MnRu2Sb (space group Fm-3m) by DFT (PBEsol) → average volume per atom 14.6 A^3/atom
Zr3Au2In (space group P4/mmm) by PET-OMat-S (machine-learned potential) → compression modulus 112 GPa
C6N6O3 (space group P63/m) by rVV10 → calculated VBM–CBM gap 2.05 eV
TiCu3S4 (space group I-42m) by PET-MAD-S 1.6 (machine-learned potential) → lowest q = 0 optical phonon frequency ν_opt (minus sign if imaginary) 76.31 1/cm
BaZrSe3 (space group Pm-3m) by WC (remark: doubtful: the gap is so narrow that the bands may be crossed or inverted) → calculated VBM–CBM gap 0.06 eV
MgSe (space group P42/mnm), +0.8% biaxial strain in the (100) plane by r2SCAN+D3(BJ) → calculated Eg (direct) 3.366 eV [experimental value: unstrained MgSe (zinc blende, F-43m): band gap = 4.05 eV (300 K)]
TlCuS (space group P4/nmm) by MS2 (remark: doubtful: it includes the strain energy of another functional's geometry) → formation energy per atom -0.19 eV atom⁻¹ [experimental value: formation enthalpy = -88.31 kJ/mol (298 K, EMF of cells with a Cu+ solid electrolyte)]
Nb4Cu (space group C2/m) by MACE-MPA-0 (machine-learned potential) → formation energy per atom 0.08 eV atom⁻¹
Co2Al2SiGe (space group Imma) by HSE06 hybrid DFT → average volume per atom 13.7 A^3/atom
LaCo2In2B (space group P4/mmm) by r2SCAN meta-GGA → average volume per atom 17.4 A^3/atom
Tl2PbBr2I2 (space group C2/m) by DFT-LDA (remark: doubtful: it includes the strain energy of another functional's geometry) → formation energy per atom -0.89 eV atom⁻¹
Al4PAs2Sb (space group P-4m2) by PET-OMAD-S (machine-learned potential) → Hill shear modulus 33.91 GPa, VRH-averaged elastic modulus E 86.70 GPa, elastic constant C11 113.4 GPa, elastic constant C12 31.26 GPa, elastic constant C13 50.19 GPa, elastic constant C33 96.90 GPa
Sr6S5Se (space group C2/m), (001) biaxial strain, ε = +2.25% by DSH → calculated VBM–CBM gap 4.20 eV
Ga2Sb4N3As3 (space group Pmm2) by EV93 → density of electronic states g(E) within roughly 0.4 eV on either side of the Fermi level 0.257 states/eV per atom
YInCu (space group I4mm) by PET-OMAD-S (machine-learned potential) → compression modulus 69 GPa
Li5In4 (space group P-3m1) by MACE-MPA-0 (machine-learned potential) → formation energy per atom -0.29 eV atom⁻¹
HfSi5C6 (space group R3), (0001) biaxial strain, ε = -3% by GW (G0W0 from PBE) → calculated Eg (direct) 2.848 eV
Ga2SiSe (space group I-42d) by DD-RSH-CAM → calculated VBM–CBM gap 1.79 eV
GaAl2BAs4 (space group P3m1) by r2SCAN-L → formation energy per atom -0.26 eV atom⁻¹
C2BiO3 (space group C2/m) by HSE06+D3 (remark: without LO-TO splitting) → ω_max(Γ) 1881 1/cm
Hf2Ti3Ir (space group R-3m) by DFT (PBEsol) → average volume per atom 17.5 A^3/atom
Zr2Pd3Ag (space group P4mm) by DFT-LDA → average volume per atom 16.7 A^3/atom
CuInSiS4 (space group I-4), (001) biaxial strain, ε = -1% by revM06 → calculated VBM–CBM gap 4.55 eV
In2S2Te (space group Cc) by PET-OMat-S (machine-learned potential) → formation energy per atom -0.46 eV atom⁻¹